Computed values

Task: estimate the r2SCAN result for Ba5IrPb2 (space group Fmmm).
Answer: volume 40.5 Å³ per atom

In the lab, InTeBr (P21/c) shows a volume of 34.31 Å³/atom (diffraction).
Task: estimate the r2SCAN+rVV10 result for InTeBr (space group P2_1/c).
Answer: volume 34.7 Å³ per atom

Q: What does r2SCAN+rVV10 give for ZrSnS4 (space group P2/m)?
A: The volume is 23.1 Å³ per atom.

Task: estimate the r2SCAN+rVV10 result for CdSiF6 (space group R-3).
Answer: volume 13.0 Å³ per atom

Q: What does r2SCAN give for Be5In2S8 (space group P2/m)?
A: The volume is 17.9 Å³ per atom.

Q: What does r2SCAN give for LiOsO3 (space group P6322)?
A: The volume is 9.2 Å³ per atom.

Q: What does r2SCAN give for Th2Pt3Si (space group P-1)?
A: The volume is 20.8 Å³ per atom.

Q: What does r2SCAN+rVV10 give for Ba2CoSb2 (space group Ibam)?
A: The volume is 34.5 Å³ per atom.